Computed values

C4H4N2 (Pnnm), (112) surface by r²SCAN+rVV10 → surface energy 0.16 J/m²
RbNa2FeO3 (Pnma) by r²SCAN+U, by a search for non-collinear orders → net moment with spins free to turn 0.00 μB per formula unit
Sb2TeI (#166) by r²SCAN+rVV10 → density 5.88 g/cm³, energy above competing phases 17 meV/atom, cohesive energy 2.57 eV/atom, states at Fermi level 0.01 per eV per atom
PtThTe2 (#156) by rev-vdW-DF2 → net magnetic moment 0.00 μB per atom
SiP (P63/mmc) by HSE06 → calculated band gap 0.92 eV [expt.: SiP (Cmc21): band gap = 1.71 eV]
Ca3Al2O6 (#12) by r2SCAN → bulk modulus 50 GPa
Ag6MgF12 (R-3) by r2SCAN → volume 14.1 Å³ per atom
Nd2ThSi4 (001) surface (#71) by r2SCAN → work function 2.50 eV